{"compound": "(112̄0)-oriented MgHg₂S₂Se surface", "space_group": "P3m1", "system": "d_slab = 6.3 Å", "method": "PBEsol", "surface energy [J/m²]": 0.35}
{"compound": "(010)-oriented ordered GaP₀.₈As₀.₂ surface", "space_group": "Cm", "system": "d_slab = 3.9 Å", "experiment": "GaP0.8As0.2 (alloy, F-43m): smallest direct gap 2.44 eV (polycrystal, 1e+17 carriers per cm³, 300 K, electroreflectance)", "method": "WC", "calculated smallest direct gap [eV]": 1.955}
{"compound": "(101̄0)-oriented wurtzite gallium monophosphide surface", "space_group": "P6₃mc", "system": "d_slab = 6.6 Å", "experiment": "GaP (F-43m): surface energy 2.6 J/m² (single crystal, (100) face, indentation bend fracture)", "method": "r²SCAN+D3(BJ)", "remark": "doubtful: it includes the strain energy of another functional's geometry", "surface energy [J/m²]": 0.91}
{"compound": "(101̄0)-oriented wurtzite zinc monoxide surface", "space_group": "P6₃mc", "system": "d_slab = 11.4 Å", "experiment": "electron affinity 4.6 eV ((10-10) face)", "method": "HSE06@PBE", "electron affinity [eV]": 4.84}
{"compound": "ordered CdSe₀.₈Te₀.₂", "space_group": "Cm", "system": "Ag_Cd center (next to 4 Se), 1/15 substitution", "method": "PBEsol", "lattice constant a [Å]": 7.534, "lattice constant b [Å]": 21.76, "lattice constant c [Å]": 4.338, "mean distance from the doped site to its 4 nearest neighbours [Å]": 2.591, "change in volume per atom [%]": -0.843}
{"compound": "ordered W₀.₅Mo₀.₅O₃", "space_group": "Pmn2₁", "method": "PBE", "remark": "doubtful: it includes the strain energy of another functional's geometry", "formation energy [eV per atom]": -2.02}
{"compound": "MgScGaO₄", "space_group": "R3m", "method": "PBE", "lowest optical phonon at the zone centre (negative if imaginary) [cm⁻¹]": 118.2}
{"compound": "Mg₂SiGeO₆", "space_group": "R3", "method": "MACE-MPA-0 (machine-learned potential)", "shear modulus (Hill average) [GPa]": 104.0, "Young's modulus (Hill average) [GPa]": 261.4, "highest zone-centre vibration of the computed cell [cm⁻¹]": 740.9, "energy of mixing from MgGeO3 and MgSiO3 in the R32 structure [meV/atom]": 0.037, "Poisson's ratio (Hill average)": 0.257, "longitudinal speed of sound in a polycrystal [km/s]": 8.593}
{"compound": "3R-MoSSe", "space_group": "R3m", "method": "PBE+D3(BJ)", "volume [Å³ per atom]": 18.3}
{"compound": "BaMn₂P₂", "system": "(101) slab, thickness ≈ 11 Å, Sb substituted for the outermost P", "method": "r²SCAN", "remark": "doubtful", "work function [eV]": 4.30}
{"compound": "(112̄0)-oriented ordered Sn₀.₅Ge₀.₂₅Si₀.₂₅ surface", "space_group": "R3m", "system": "H-terminated 6.3 Å slab", "method": "LDA", "surface energy relative to the bulk and H2 molecules [J/m²]": 0.136}
{"compound": "La₃Si₂", "space_group": "P4/mbm", "method": "PBEsol", "density of states within about 0.4 eV of the Fermi level [states/eV per atom]": 1.037}
{"compound": "(100)-oriented ordered PtGe₀.₅Si₀.₅ surface", "space_group": "Pmma", "system": "d_slab = 5.0 Å", "method": "r²SCAN", "surface energy [J/m²]": 0.66}
{"compound": "RbKSn₂O₃", "space_group": "R3̄m", "method": "SCAN", "electron effective mass [electron masses]": 0.30}
{"compound": "In₅GaN₆", "space_group": "P3m1", "system": "neutral V_In center (site 2 of 5), 36-atom supercell", "method": "PBE", "mean outward shift of the defect site's first shell of neighbours [Å]": 0.236, "largest shift of a host atom [Å]": 0.271}
{"compound": "Sn2CGe", "space_group": "R3m", "system": "(11-20) surface, 7.8 Å film", "method": "PBEsol", "calculated band gap [eV]": 0.15}